Computed values

formula	space group	system	method	remark	highest zone-center phonon frequency [cm⁻¹]	measured
LiCu2Zn	Fm-3m	-	PET-OMAD-S (machine-learned potential)	without LO-TO splitting	428	-
cuprite (Cu2O)	-	-	PET-OMat-S (machine-learned potential)	without LO-TO splitting	618	highest zone-centre phonon 605 cm⁻¹ (cuprite, single crystal, infrared reflectance with Kramers-Kronig transformation)
NbRuAgAl	I-4m2	-	PBEsol	without LO-TO splitting	302	-
hexagonal La2O2S	P-3m1	+3% biaxial strain in the (0001) plane	PBEsol	without LO-TO splitting	421	-